Computed values

PET-OMat-S (machine-learned potential) run on CuIn [P4/mmm] finished: average volume per atom = 17.6 A^3/atom
AM05 run on vacancy-ordered double perovskite Rb2TeCl6 [Fm-3m], -3.6% (001) biaxial strain finished: average volume per atom = 30.9 A^3/atom; vs measured: unstrained Rb2TeCl6 (Fm-3m): volume 29.66 Å³/atom (diffraction)
DFT (PBEsol) run on Zn4As2S [P3m1] finished: average volume per atom = 22.6 A^3/atom
PET-OMat-S (machine-learned potential) run on CuSbS2 [P3m1] finished: average volume per atom = 22.5 A^3/atom; vs measured: CuSbS2 (Pnma): volume 20.69 Å³/atom (diffraction)
DFT (PBE) run on NdGaO3 [Pm-3m] finished: average volume per atom = 11.7 A^3/atom; vs measured: NdGaO3 (Pnma): volume 11.44 Å³/atom (diffraction)
DFT (PBE) run on AsGa2AlN4 [P-4m2], P = 6 GPa finished: average volume per atom = 12.2 A^3/atom
MACE-MPA-0 (machine-learned potential) run on Ti8Si5Ge3 [Cm], P = 4 GPa finished: average volume per atom = 14.9 A^3/atom
DFT (PBEsol) run on Co4GeSi3 [R3] finished: average volume per atom = 11.0 A^3/atom
r2SCAN meta-GGA run on ZrTi2 [P6/mmm], +1.5% (0001) biaxial strain finished: average volume per atom = 19.8 A^3/atom
PET-OMAD-S (machine-learned potential) run on paraelectric LiNbO3 [R-3c], P = 3 GPa finished: average volume per atom = 10.4 A^3/atom; vs measured: LiNbO3 (R-3c) at ambient pressure: volume 10.29 Å³/atom (diffraction)
DFT (PBE) run on low kalsilite (KAlSiO4) finished: average volume per atom = 15.0 A^3/atom; vs measured: volume 14.32 Å³/atom (diffraction)
DFT (PBE) run on Mn6IrFeN2 [Fm-3m], -1.2% (001) biaxial strain finished: average volume per atom = 10.3 A^3/atom
PET-OMAD-S (machine-learned potential) run on AgInTe2 [R3m] finished: average volume per atom = 26.6 A^3/atom; vs measured: AgInTe2 (I-42d): volume 33.02 Å³/atom (diffraction)
PET-OMAD-S (machine-learned potential) run on Sn2GeSi7 [R3m], +3% (0001) biaxial strain finished: average volume per atom = 23.9 A^3/atom
DFT (PBEsol) run on ScNbO4 [P-4m2], P = 6 GPa finished: average volume per atom = 10.1 A^3/atom
DFT-LDA run on HgCd5Se2Te4 [P3m1] finished: average volume per atom = 31.6 A^3/atom
vdW-DF run on TaMoP2Cl2 [P-6m2], P = 4 GPa finished: average volume per atom = 18.3 A^3/atom
DFT-LDA run on Sn3S4Se2 [P3m1] finished: average volume per atom = 22.7 A^3/atom
r2SCAN meta-GGA run on HfNbMo2C2 [P3m1] finished: average volume per atom = 13.7 A^3/atom
GFN1-xTB (tight binding) run on NbRu3O8 [R-3] finished: average volume per atom = 9.9 A^3/atom
GFN1-xTB (tight binding) run on Si6O [P-31m] (remark: doubtful: it relaxed to a cell whose proportions differ from the given one's by over 8%) finished: average volume per atom = 15.9 A^3/atom
DFT (PBEsol) run on Pb2TiSnO6 [Pmm2], +1% (100) biaxial strain finished: average volume per atom = 13.3 A^3/atom
DFT-LDA run on V2O5 [I4/mmm] finished: average volume per atom = 14.9 A^3/atom; vs measured: V2O5 (Pmmn): volume 12.80 Å³/atom (292 K, diffraction)
DFT (PBEsol) run on Cu2FeSnS4 [Fmm2], +1% strain applied along the [100] axis finished: average volume per atom = 19.1 A^3/atom; vs measured: unstrained Cu2FeSnS4 (P-42m): volume 19.84 Å³/atom (diffraction)
r2SCAN meta-GGA run on double perovskite Ba2CoMoO6, P = 5 GPa finished: average volume per atom = 12.7 A^3/atom; vs measured: Ba2CoMoO6 (Fm-3m) at ambient pressure: volume 13.22 Å³/atom (diffraction)
PBE+U run on Pb3HfTi2O9 [P4/mmm] finished: average volume per atom = 13.2 A^3/atom
DFT (PBE) run on Ta3Hf2MnSb2 [Pm] finished: average volume per atom = 18.8 A^3/atom
DFT (PBEsol) run on Ca2ZnAs2 [I4/mmm] finished: average volume per atom = 27.3 A^3/atom
revPBE run on Al2AsSb [P-4m2], +2% (001) biaxial strain finished: average volume per atom = 27.9 A^3/atom
DFT (PBEsol) run on SrCaPt6O8 [Pm-3] finished: average volume per atom = 12.2 A^3/atom
SevenNet-0 (machine-learned potential) run on W3GeSi5 [Fmm2], at 2.5 GPa finished: average volume per atom = 13.8 A^3/atom
r2SCAN meta-GGA run on B2NP [P3m1], +2% strain applied along the [0001] axis finished: average volume per atom = 8.9 A^3/atom